Calculated properties

formula; space group; system; method; remark; result; experimental value
HgSn₂SeTe₂; P-3m1; -; PBE; -; volume 30 Å³ per atom; -
In₂AlScN₄; P2/m; +2% (001) biaxial strain, out-of-plane dimension fixed; HSE06; -; calculated band gap 1.6 eV; -
FeRbO₂; Pna2₁; -; PBE+U; -; "lattice constant a 5.964 Å; lattice constant b 8.160 Å; lattice constant c 5.935 Å"; -
BiK₄AsO₅; Amm2; -; rev-vdW-DF2; -; volume 21 Å³ per atom; -
In₃Ru; P4₂/mnm; +1.2% equibiaxial strain in (001); MACE-MPA-0 (machine-learned potential); -; volume 23 Å³ per atom; -
Cd₃B₂Ge₃C₂; P-6m2; pressure: 3 GPa; PBEsol; -; volume 15 Å³ per atom; -
Al₂GaInO₆; Cm; +1% (001) biaxial strain, out-of-plane dimension fixed; PET-MAD-S 1.6 (machine-learned potential); -; "energy relative to the unstrained cell 1.736 meV/atom; mean in-plane stress, positive in tension 2.648 GPa"; -
WNiSrBaO₆; F-43m; under uniaxial strain of +0.8% in the [001] direction; r²SCAN; -; calculated band gap 2.4 eV; -
alpha-WB; I4₁/amd; +1.6% equibiaxial strain in (001); MACE-MPA-0 (machine-learned potential); -; "energy relative to the unstrained cell 10.98 meV/atom; mean in-plane stress, positive in tension 10.35 GPa"; -
NiCo₅HfGe₆; Cmm2; under uniaxial strain of +0.75% in the [100] direction; PBEsol; -; calculated band gap 0.0 eV; -
Nb3Fe3Ga2C2; P-4m2; on the lattice of Cr3Fe3Ga2C2; PBE; -; calculated band gap 0.0 eV; -
Nb₂SrSnO₆; P4/mmm; -; LAK; -; density of states within about 0.2 eV of the Fermi level 0.342 states/eV per atom; -
CdTiPAs; R3m; -2% biaxial strain in the (0001) plane; PBEsol; -; "energy relative to the unstrained cell 5.158 meV/atom; mean in-plane stress, positive in tension -1.579 GPa"; -
ZnHg₃Se₂TeS; Pm; -2% equibiaxial strain in (001); PBEsol; -; volume 27 Å³ per atom; -
NbAlCr₂Se₆; R3; -; HSEsol; -; magnetic moment 0.4 μB per atom; -
Al₄FeO₇; Cmcm; -; PBE+U; -; formation energy -3.1 eV per atom; -
SrAl2TiO6; P4/mmm; -; PBE+U; -; hole mass (harmonic mean over directions) 0.673 m_e; -
HfS₂; P6₃mc; -; GW (G0W0@PBE); -; calculated smallest direct gap 2.879 eV; -
cubic SrVO3; Pm-3m; -; PBE; -; volume 12 Å³ per atom; volume = 11.32 Å³/atom (diffraction)
Eu₂OTe; R-3m; under uniaxial strain of +0.8% in the [11-20] direction; PBE; doubtful; "density of states within about 0.2 eV of the Fermi level 0.575 states/eV per atom; spin polarisation near the Fermi level 95.01 %"; -
Sn₄CdS₂Te₃; I4mm; -; r²SCAN; -; formation energy -0.3 eV per atom; -
LaBaLiTeO₆; F-43m; -; r²SCAN; -; "lattice constant a 8.000 Å; density 6.574 g/cm³; mean distance to the nearest neighbour 2.117 Å"; -
rock-salt PbS; -; pressure: 4 GPa; PBEsol; -; "shear modulus (Hill average) 35.99 GPa; Young's modulus (Hill average) 93.33 GPa; elastic constant C11 192.2 GPa; elastic constant C12 18.69 GPa; elastic constant C44 18.06 GPa; Poisson's ratio (Hill average) 0.297"; "PbS (Fm-3m) at ambient pressure: shear modulus = 27.9 GPa (isotropic average of measured elastic constants); PbS (cubic, Fm-3m) at ambient pressure: Poisson's ratio = 0.27 (polycrystal, 293 K); PbS (galena, Fm-3m) at ambient pressure: C12 = 28.9 GPa (298 K), C44 = 25 GPa (single crystal, 298 K); PbS (rock salt, Fm-3m) at ambient pressure: Young's modulus = 70.2 GPa (ultrasonic sound velocity), C11 = 127 GPa (300 K)"
SnPbCs₂I₆; P4/m; -3% (001) biaxial strain, out-of-plane dimension fixed; PBEsol; -; electron effective mass 0.11 electron masses; -